DFT results

Bi3Sb3Se2STe6, freestanding sheet, uniaxial strain of +3% in the sheet plane, transverse to the shortest primitive vector / DFT-PBE / electron effective mass m*: 0.10 mₑ
zinc blende hafnium(IV) carbide / DFT-r2SCAN / calculated Eg: 0.58 eV
hexagonal La2O3 (P-3m1) / DFT-r2SCAN / softest optical mode frequency at q = 0 (negative if unstable): 102.2 1/cm
3R-MoSSe / rev-vdW-DF2 / ΔHf: -0.85 eV atom⁻¹
SnGeS2TeSe, freestanding sheet, +3% in-plane uniaxial strain perpendicular to the shortest lattice vector, other dimensions fixed / DFT-PBE (remark: doubtful) / near-Fermi-level density of states (DOS, window half-width ≈ 0.2 eV): 0.256 states/eV per atom
CaIrO3-type magnesium metagermanate / PBE0@PBE / calculated Eg (direct): 5.245 eV; vs experiment: MgGeO3 (Pbca): optical gap 5.68 eV (polycrystal, 295 K, diffuse reflectance)
GaAlNSb (P-6m2) / revTPSS / mean Fermi velocity ⟨vF⟩: 3.181 10⁵ m/s
BaSrCd4Sb4 (P2/m), in the unit cell of BaCaCd4Sb4 / DFT-PBE / near-Fermi-level density of states (DOS, window half-width ≈ 0.2 eV): 0.031 states/eV per atom
ZrTiInN (P-6m2) / MACE-MPA-0 (machine-learned potential) / volume per atom: 16.0 Å³/atom
CaMgNH (I41md), ε_biax = -1.5% in the (100) plane / PBE+D3(BJ) / volume per atom: 12.7 Å³/atom
SrCaTi2O6 (Pmm2) / DFT-PBEsol / ΔHf: -3.20 eV atom⁻¹
quicksilver (P6/mmm) / DFT (LDA) / near-Fermi-level density of states (DOS, window half-width ≈ 0.2 eV): 0.266 states/eV per atom / mean Fermi velocity ⟨vF⟩: 10.23 10⁵ m/s
Sc3Al5N8 (Cm) / PET-OMat-S (machine-learned potential) / volume per atom: 12.0 Å³/atom
PbSc2B2Se7 (R32) / MACE-MPA-0 (machine-learned potential) / volume per atom: 34.6 Å³/atom
Ba2ZrSnO6 (P4/mmm) / SevenNet-l3i5 (machine-learned potential) (remark: without LO-TO splitting) / highest Γ-point phonon frequency: 672 1/cm
α-trigermanium tetranitride, under an applied pressure of 16 GPa / PET-MAD-S 1.6 (machine-learned potential) (remark: without LO-TO splitting) / highest Γ-point phonon frequency: 975 1/cm; vs experiment: Ge3N4 (Fd-3m) at ambient pressure: highest zone-centre phonon 854 cm⁻¹ (polycrystal, Raman)
NiAs-type SnCu, under an applied pressure of 9 GPa / DFT-PBE / volume per atom: 17.6 Å³/atom; vs experiment: SnCu (P63/mmc) at ambient pressure: volume 19.33 Å³/atom (diffraction)
Ca4Mn5Ge6 (Cmc21) / DFT-PBE / volume per atom: 20.9 Å³/atom
MgSnO3 (R3c), at 5 GPa / DFT-r2SCAN / calculated Eg: 3.40 eV; vs experiment: MgSnO3 (phase not stated): optical gap 3.38 eV (film, direct allowed, spray-deposited from 1:1 Mg:Sn solution, annealed at 500 C, Tauc plot)
ScAs (F-43m) / MS2 / volume per atom: 28.6 Å³/atom; vs experiment: ScAs (Fm-3m): volume 20.39 Å³/atom (diffraction)
Sn2Sb2O7 (P21/c) / mBJ / mh* (harmonic average over directions): 3.028 mₑ
Pb3Ge2Te5 (R-3m), ε_biax = +2% in the (10-10) plane / DFT (LDA) (remark: doubtful: the gap is so narrow that the bands may be inverted) / mh* (harmonic average over directions): 0.090 mₑ
K2Co2Nb4O13 (C2/m) / PBE+U / net magnetization: 0.29 Bohr magnetons per atom
In2GaAlO6 (Cm) / DFT-PBEsol / electron effective mass m*: 0.22 mₑ